{"formula": "trigonal Cu2H", "sg": "No. 164", "xc": "DFT-r2SCAN", "smallest principal value of ħω_p [eV]": 6.00, "planar-surface αs [%]": 38, "ratio of the second-largest to the largest principal plasma energy": 0.74}
{"formula": "orthorhombic PtGe2", "sg": "No. 58", "xc": "r2SCAN with the coupling to phonons", "linear specific heat coefficient at the r2SCAN level [mJ/(mol K²)]": 3.42}
{"formula": "monoclinic La2SnS4", "sg": "No. 9", "xc": "HSE06 with spin-orbit coupling", "difference between the direct and fundamental band gaps (HSE06+SOC) [eV]": 0.22, "SOC-induced band gap narrowing (HSE06) [eV]": 0.02}
{"formula": "hexagonal BaGe3", "sg": "No. 194", "xc": "DFT-r2SCAN", "planar-surface αs [%]": 47, "−ε1/ε2 at 800 nm": 0.38, "spectral reflectance at 800 nm [%]": 50, "daylight transmittance at a film thickness of 10 nm [%]": 39}
{"formula": "orthorhombic RbLuF4", "sg": "No. 63", "xc": "DFT-r2SCAN", "ΔEf [eV per atom]": -3.90}
{"formula": "orthorhombic Ba2GaSbS5", "sg": "No. 62", "xc": "r2SCAN+rVV10", "net magnetization [Bohr magnetons per atom]": 0.00}
{"formula": "α-LiAlO2", "sg": "R-3m", "xc": "DFT-HSE06", "average volume per atom [Å3/atom]": 8.0, "observed": "LiAlO2 (P41212): volume 10.52 Å³/atom (diffraction)"}
{"formula": "ZrPdP", "sg": "Pnma", "xc": "DFT-r2SCAN", "ΔEf [eV per atom]": -1.16}
{"formula": "orthorhombic BiTeI", "sg": "No. 62", "case": "temperature: 600, bands: hse06, doping: 20", "xc": "Boltzmann transport at a constant relaxation time (r2SCAN's bands fitted to HSE06's, with spin-orbit coupling)", "CRTA Seebeck coefficient α at a p-type carrier density of 10²⁰ cm⁻³ and 600 K [uV/K]": 266, "conductivity effective mass at a hole concentration of 10²⁰ cm⁻³ and 600 K [m_e]": 1.52, "complexity factor (p-type, 10²⁰ carriers/cm³, 600 K)": 1.3, "(S²σ)_max for hole doping (CRTA, τ = 10 fs, T = 600 K) [μW/(cm K²)]": 17.7, "maximum p-type power factor along the best axis at 600 K (τ = 10 fs) [μW/(cm K²)]": 35.6, "thermoelectric power factor (PF) anisotropy ratio, best/worst axis, with hole doping optimised for the best axis (T = 600 K)": 4.9}
{"formula": "orthorhombic CaPtAl2", "sg": "No. 63", "xc": "r2SCAN, for the best-conducting or the mean polarisation", "energy of the lowest-lying plasmon mode for the most conducting or the mean polarization [eV]": 14.63}
{"formula": "cubic Li2PbBi", "sg": "No. 225", "xc": "DFT-r2SCAN", "ratio of the second-largest to the largest principal plasma energy": 1}
{"formula": "hexagonal Zr3Ru3As2P", "sg": "No. 189", "xc": "DFT-r2SCAN", "ΔEf [eV per atom]": -1.04}